DFT results

MACE-MPA-0 (machine-learned potential) run on Ba₂SrPBi [P4/mmm] (remark: without LO-TO splitting) finished: highest phonon wavenumber at q = 0 (without LO–TO splitting) = 179 cm-1
PET-OMat-S+D3(BJ) (machine-learned potential) run on BN, 2D sheet, in-plane εxx = εyy = +0.8% (remark: without LO-TO splitting) finished: highest phonon wavenumber at q = 0 (without LO–TO splitting) = 1305 cm-1
SevenNet-l3i5 (machine-learned potential) run on NdNi₃C [Pm-3m] (remark: without LO-TO splitting) finished: highest phonon wavenumber at q = 0 (without LO–TO splitting) = 453 cm-1
SevenNet-0+D3(BJ) (machine-learned potential) run on ordered Sn₀.₅Si₀.₅O₂ [C2] (remark: without LO-TO splitting) finished: highest phonon wavenumber at q = 0 (without LO–TO splitting) = 1127 cm-1
DFT-PBEsol run on Pb₃S₂Se [P-3m1] (remark: without LO-TO splitting) finished: highest phonon wavenumber at q = 0 (without LO–TO splitting) = 228 cm-1
SevenNet-l3i5 (machine-learned potential) run on Sc2ZrSiO7 [Cm] (remark: without LO-TO splitting) finished: highest phonon wavenumber at q = 0 (without LO–TO splitting) = 990 cm-1
EAM (force field) run on AlAg [Pm-3m] (remark: without LO-TO splitting) finished: highest phonon wavenumber at q = 0 (without LO–TO splitting) = 200 cm-1
PET-MAD-S 1.6 (machine-learned potential) run on ordered Si₁.₅Ge₀.₅C [Cmc2₁] (remark: without LO-TO splitting) finished: highest phonon wavenumber at q = 0 (without LO–TO splitting) = 808 cm-1
PBE+D3 run on Bi2SSeTe, sheet, +1.5% biaxial strain in its plane (remark: without LO-TO splitting) finished: highest phonon wavenumber at q = 0 (without LO–TO splitting) = 214 cm-1
DFT-PBEsol run on TiNbRu₂ [Fm-3m] (remark: without LO-TO splitting) finished: highest phonon wavenumber at q = 0 (without LO–TO splitting) = 218 cm-1
DFT-PBEsol run on MgSnPbBr₆ [P312], pressurized to 2 GPa (remark: without LO-TO splitting) finished: highest phonon wavenumber at q = 0 (without LO–TO splitting) = 234 cm-1
PET-OMat-S+D3(BJ) (machine-learned potential) run on ordered Hf₀.₅Ti₀.₅S₂ [P3m1] (remark: without LO-TO splitting) finished: highest phonon wavenumber at q = 0 (without LO–TO splitting) = 355 cm-1
PBE+D3(BJ) run on ordered H₂Mg₀.₅Zn₀.₅O₂ [C2/m], ε_[010] = -0.75%, uniaxial (remark: without LO-TO splitting) finished: highest phonon wavenumber at q = 0 (without LO–TO splitting) = 3709 cm-1
GFN1-xTB (tight binding) run on In8P3As5 [Pm], Pm order with 46% unlike pairs (remark: without LO-TO splitting) finished: highest phonon wavenumber at q = 0 (without LO–TO splitting) = 337 cm-1
SevenNet-l3i5 (machine-learned potential) run on SnCSiO6 [P2] (remark: without LO-TO splitting) finished: highest phonon wavenumber at q = 0 (without LO–TO splitting) = 1171 cm-1
PBE+D4 run on CdO [P4₂/mnm] (remark: without LO-TO splitting) finished: highest phonon wavenumber at q = 0 (without LO–TO splitting) = 477 cm-1 [lab value: CdO (rocksalt, Fm-3m): highest zone-centre phonon = 262 cm⁻¹ (infrared measurements)]
DFT-PBE run on Mg2CdZnSe4 [Pm], +2% uniaxial strain along [100], other dimensions held (remark: without LO-TO splitting) finished: highest phonon wavenumber at q = 0 (without LO–TO splitting) = 272 cm-1
vdW-DF run on Ta4GeC3 [P-43m], +1.5% uniaxial strain along [001] (remark: without LO-TO splitting) finished: highest phonon wavenumber at q = 0 (without LO–TO splitting) = 645 cm-1
r2SCAN+D3(BJ)-ATM run on 2H-TaS₂, pressurized to 6 GPa (remark: without LO-TO splitting) finished: highest phonon wavenumber at q = 0 (without LO–TO splitting) = 428 cm-1 [lab value: TaS2 (2H, P63/mmc) at ambient pressure: highest zone-centre phonon = 400 cm⁻¹ (Raman spectroscopy)]
DFT-PBE run on ZrGa2-type TiAl₂, ε_[001] = +1.5%, uniaxial (remark: without LO-TO splitting) finished: highest phonon wavenumber at q = 0 (without LO–TO splitting) = 343 cm-1
DFT (LDA) run on ordered Mg₀.₅Cd₀.₅Te [P3m1] (remark: without LO-TO splitting) finished: highest phonon wavenumber at q = 0 (without LO–TO splitting) = 264 cm-1
DFT-PBE run on YTaO₄ [Cmmm] (remark: without LO-TO splitting) finished: highest phonon wavenumber at q = 0 (without LO–TO splitting) = 782 cm-1 [lab value: YTaO4 (C2/c): highest zone-centre phonon = 825 cm⁻¹ (powder, Raman at room temperature)]
r2SCAN+D3(BJ)-ATM run on LiAuO [I4/mmm] (remark: without LO-TO splitting) finished: highest phonon wavenumber at q = 0 (without LO–TO splitting) = 583 cm-1
GFN1-xTB (tight binding) run on alpha-Sn [Fd-3m], +1.6% uniaxial strain along [001] (remark: without LO-TO splitting) finished: highest phonon wavenumber at q = 0 (without LO–TO splitting) = 216 cm-1 [lab value: Sn (alpha-Sn, diamond structure, Fd-3m): highest zone-centre phonon = 197 cm⁻¹ (film, Raman spectroscopy)]
PET-OMat-S (machine-learned potential) run on In₅B₂N₇ [R3m] (remark: without LO-TO splitting) finished: highest phonon wavenumber at q = 0 (without LO–TO splitting) = 1169 cm-1
PET-OMat-S (machine-learned potential) run on Ga2AlSbAs2 [Cm] (remark: without LO-TO splitting) finished: highest phonon wavenumber at q = 0 (without LO–TO splitting) = 338 cm-1
DFT-r2SCAN run on ScLuF6 [P2/m], on the lattice of YLuF6 (remark: without LO-TO splitting) finished: highest phonon wavenumber at q = 0 (without LO–TO splitting) = 472 cm-1
PBE+D3(BJ) run on SnS₂ [I-42d] (remark: without LO-TO splitting) finished: highest phonon wavenumber at q = 0 (without LO–TO splitting) = 342 cm-1 [lab value: SnS2 (P-3m1): highest zone-centre phonon = 339 cm⁻¹ (single crystal, room-temperature far-infrared reflectivity)]
PET-OMat-S (machine-learned potential) run on BiCuSeO [P4/nmm] (remark: without LO-TO splitting) finished: highest phonon wavenumber at q = 0 (without LO–TO splitting) = 411 cm-1
DFT-PBEsol run on ZnSiN₂ [P3m1] (remark: without LO-TO splitting) finished: highest phonon wavenumber at q = 0 (without LO–TO splitting) = 989 cm-1
DFT-PBE run on ZnGeCl₆ [R-3] (remark: without LO-TO splitting) finished: highest phonon wavenumber at q = 0 (without LO–TO splitting) = 291 cm-1
PET-OMAD-S (machine-learned potential) run on LaZnPO [P4/nmm], +1% biaxial strain in the (100) plane (remark: without LO-TO splitting) finished: highest phonon wavenumber at q = 0 (without LO–TO splitting) = 400 cm-1